- Ag2 Mg1 [Immm]: PET-OMat-S (machine-learned potential) (remark: doubtful) formation energy from the elements -0.2 eV per atom
- Mo1 S1 Se3 W1 [P3m1]: rSCAN (remark: doubtful: it includes the strain energy of another functional's geometry) formation energy from the elements -0.7 eV per atom
- Bi2 Ge2 Te5 [Cm]: DFT-PBE formation energy from the elements -0.1 eV per atom [expt.: Bi2 Ge2 Te5 (P-3m1): formation enthalpy -210 kJ/mol (powder, 298 K, EMF of concentration cells)]
- TaNbW2 [C2/c]: revTPSS (remark: doubtful: it includes the strain energy of another functional's geometry) formation energy from the elements 0.0 eV per atom
- Al2 Au3 Cu2 Sn2 [P3m1]: SevenNet-0 (machine-learned potential) formation energy from the elements -0.1 eV per atom
- Se2 Zr1 [P42/nmc]: LAK (remark: doubtful: it includes the strain energy of another functional's geometry) formation energy from the elements -1.2 eV per atom
- Al2 As5 Ga1 In2 [Cm]: PBE+D3(BJ) (remark: doubtful: it includes the strain energy of another functional's geometry) formation energy from the elements -0.3 eV per atom
- Sc2 Se1 Te2 [R-3m]: MACE-MPA-0 (machine-learned potential) (remark: doubtful: it includes the strain energy of another functional's geometry) formation energy from the elements -1.3 eV per atom